Simulation summary

Task: estimate the LDA result for CoPd2 (I4/mmm).
Answer: net magnetization 0.89 μB/atom

Task: estimate the LDA result for rhombohedral Ba2LaRuO6 (R-3, #148) (ε_[0001] = +1%, uniaxial).
Answer: net magnetization 0.29 μB/atom

Task: estimate the HSE06 result for monoclinic FeNbO4 (P2/c, #13) (ε_biax = +2% in the (001) plane).
Answer: net magnetization 0.83 μB/atom

Q: What does PBEsol give for rhombohedral VMn2GaO6 (R3, #146) (ε_biax = -0.8% in the (0001) plane)?
A: The net magnetization is 1.00 μB/atom.

Task: estimate the PBEsol result for TiNiPb (F-43m) (on the lattice of TiPtPb).
Answer: net magnetization 0.00 μB/atom

Q: What does PBEsol give for hexagonal UPtSn (P-62m, #189)?
A: The net magnetization is 0.88 μB/atom.

Q: What does PBEsol+SOC give for tetragonal GdCoGe3 (I4mm, #107)?
A: The net magnetization is 1.36 μB/atom.

Q: What does PBEsol give for monoclinic ZnVO3 (C2/c, #15) (AFM, alternating (001) planes)?
A: The net magnetization is 0.00 μB/atom.

Task: estimate the AM05 result for tetragonal MgCrRh2 (P4/mmm, #123).
Answer: net magnetization 0.56 μB/atom

Task: estimate the BEEF-vdW result for tetragonal NbCo8 (I4/mmm, #139).
Answer: net magnetization 1.12 μB/atom

Q: What does r2SCAN give for CrPt9Au2 (P4/mmm) (on the lattice of CrPt9Cu2)?
A: The net magnetization is 0.28 μB/atom.

Task: estimate the PBEsol result for tetragonal USbBi (P4/nmm, #129) (ε_biax = +2.4% in the (100) plane).
Answer: net magnetization 0.65 μB/atom

Task: estimate the WC result for Pd6NiBi (P4/mmm) (+2% uniaxial strain along [001]).
Answer: net magnetization 0.16 μB/atom

Task: estimate the LDA (VWN) result for L12 CoPt3 (ε_[001] = -1%, uniaxial).
Answer: net magnetization 0.68 μB/atom
In experiments on unstrained Co0.25Pt0.75 (Pm-3m), the saturation moment per atom is 0.61 μB.

Task: estimate the PBEsol result for rhombohedral Zr3CrN4 (R-3m, #166).
Answer: net magnetization 0.24 μB/atom

Task: estimate the HSE06 result for tetragonal Eu2InBi5 (I4/mmm, #139) (remark: not the ground state).
Answer: net magnetization 1.74 μB/atom

Task: estimate the PBEsol result for D019 MoCo3.
Answer: net magnetization 0.19 μB/atom

Task: estimate the HSE06 result for trigonal LiCrTe2 (P-3m1, #164) (120° spin spiral).
Answer: net magnetization 0.00 μB/atom

Task: estimate the rMS-RPBEl result for tetragonal CrFePt6 (P4/mmm, #123).
Answer: net magnetization 0.92 μB/atom

Task: estimate the PBEsol result for hexagonal CrWB4 (P6/mmm, #191).
Answer: net magnetization 0.21 μB/atom

Q: What does AM05 give for Ni2CoPb (F-43m) (on the lattice of Ni2CoSn)?
A: The net magnetization is 0.00 μB/atom.

Task: estimate the vdW-DF-C09 result for tetragonal BaAg2CuF8 (I-4, #82) (under 10 GPa) (remark: doubtful: the run may have ended in a false, metastable or unconverged electronic or spin state).
Answer: net magnetization 0.00 μB/atom

Task: estimate the PBEsol result for trigonal CaMgCo2Si2 (P-3m1, #164) (under 3 GPa).
Answer: net magnetization 0.08 μB/atom

Q: What does LDA give for MnAu5 (Pmmn) (+2.4% biaxial strain in the (100) plane)?
A: The net magnetization is 0.70 μB/atom.

Q: What does PBEsol give for orthorhombic EuAu (Cmcm, #63) (ε_biax = +1.6% in the (001) plane)?
A: The net magnetization is 3.56 μB/atom.

Q: What does LDA give for cubic MoFeIrGe (F-43m, #216) (remark: not the ground state)?
A: The net magnetization is 0.47 μB/atom.

Task: estimate the B3PW91 result for perovskite TlMnF3 (ε_[001] = -2%, uniaxial).
Answer: net magnetization 0.00 μB/atom

Q: What does r2SCAN give for monoclinic BaEu2Cu6Al3 (C2/m, #12) (under biaxial strain of +3.6% in the (010) plane, other dimensions fixed)?
A: The net magnetization is 1.23 μB/atom.

Task: estimate the HSE06 result for RuFe2ZnC (P4/mmm) (+3.6% uniaxial strain along [001]) (remark: doubtful).
Answer: net magnetization 0.90 μB/atom

Q: What does LAK give for cubic V6PdGa (Pm-3, #200)?
A: The net magnetization is 0.29 μB/atom.

Task: estimate the r2SCAN result for orthorhombic LaMn2Ge2N (Cmmm, #65).
Answer: net magnetization 0.00 μB/atom

Task: estimate the PBEsol result for monoclinic MgMn2Sn2O5 (Cm, #8) (remark: not the ground state).
Answer: net magnetization 0.97 μB/atom